DFT results

TiZr2HfSe8 (C2/m) / HSE06+D3 / atomic volume: 25.7 Å^3/atom
Ag3CuGe4P4S4 (R3m) / DFT (r2SCAN) / atomic volume: 20.8 Å^3/atom
hexagonal TbH3O3 / DFT (PBEsol) / atomic volume: 8.6 Å^3/atom [measured: volume = 8.86 Å³/atom (diffraction)]
Mg3RhAl3Si2 (P-62m) / DFT (PBEsol) / atomic volume: 16.9 Å^3/atom
Pt3TeS4Se (R3) / r²SCAN+rVV10 / atomic volume: 20.2 Å^3/atom
YScTaNbO8 (P2) / MACE-MPA-0 (machine-learned potential) / atomic volume: 12.6 Å^3/atom
SnPd2Mn (Fm-3m) / DFT (r2SCAN) / atomic volume: 16.3 Å^3/atom [measured: volume = 16.25 Å³/atom (diffraction)]
RhTaGe (Pnma) / DFT (PBEsol) / atomic volume: 15.1 Å^3/atom
Al2GaRhSc3Ge2 (Amm2) / SevenNet-0 (machine-learned potential) / atomic volume: 17.5 Å^3/atom
InSiS3 (P-31m) / r²SCAN+D3(BJ) / atomic volume: 21.7 Å^3/atom
Pd8Mg (I4/mmm) / EAM (force field) / atomic volume: 15.3 Å^3/atom
Bi2AlGa (R3m) / DFT (r2SCAN) / atomic volume: 32.2 Å^3/atom